Crystal; Symmetry; Case; Functional; Remark; Result; experiment
chalcopyrite AgGaS2; I-42d; -1.5% biaxial strain in the (001) plane; PBEsol; without LO-TO splitting; highest-frequency Γ mode without LO–TO splitting 357 cm⁻¹; unstrained AgGaS2 (I-42d): highest zone-centre phonon = 368.3 cm⁻¹ (E(TO) mode)
MgSnBr6; R-3; under biaxial strain of +3% in the (0001) plane, other dimensions fixed; r²SCAN; -; "E(ε) − E(0) 7.154 meV atom⁻¹; mean in-plane normal stress in the tension-positive convention 1.190 GPa"; -
Zn5SeTe4; I-4; -; PBEsol; -; E_form -0.4 eV per atom; -
HgZn3S2Se2; P3m1; -; HSEsol; -; theoretical direct band gap 1.671 eV; -
ZnBeSi2As4; I-4; -; r²SCAN; without LO-TO splitting; highest-frequency Γ mode without LO–TO splitting 509 cm⁻¹; -
LaFBrI; R3m; -; rVV10; without LO-TO splitting; highest-frequency Γ mode without LO–TO splitting 282 cm⁻¹; -
Li2ThBr6; P-31m; -; rVV10; -; lowest zone-center optical phonon frequency (negative if imaginary) 42.11 cm⁻¹; -
Cr2Pt3; I4/mmm; -; LDA; doubtful; E_form -0.2 eV per atom; -
Fe3As2; P-3m1; -; rMS-RPBEl; -; net magnetization 0.2 μ_B/atom; -
Cu2InGaSe2Te2; C2; (001) plane strained biaxially by -1.5%; PBEsol; -; volume per atom 25 Å³/atom; -
HfWAu8; Cmmm; -; vdW-DF-cx; -; theoretical VBM–CBM gap 0.0 eV; -
Li2Tl2STe3; C2; (001) plane strained biaxially by +1%; HSE06; -; "lattice parameter along the a axis 13.99 angstrom; lattice parameter b 6.453 angstrom; c-axis length 6.172 angstrom; density 5.530 g/cm3; ⟨dNN⟩ 2.607 angstrom; shortest Tl nearest-neighbour distance 2.599 angstrom"; -
B2 RhIn; -; (001) plane strained biaxially by -1%; HSE03; -; "density of electronic states g(E) within roughly 0.2 eV on either side of the Fermi level 0.339 states/eV per atom; avg. Fermi velocity vF 6.361 10⁵ m/s; E(ε) − E(0) -1.844 meV atom⁻¹; mean in-plane normal stress in the tension-positive convention 1.103 GPa"; -
Mg2CdZn3Te6; P3m1; +2.4% biaxial strain in the (0001) plane; ωB97X; -; theoretical direct band gap 5.909 eV; -
CuTa2Sb3; P-4m2; -; HSE06; -; E_form -0.1 eV per atom; -
A15 Zr3Sn; -; -; HSE12; -; volume per atom 22 Å³/atom; volume = 22.31 Å³/atom (diffraction)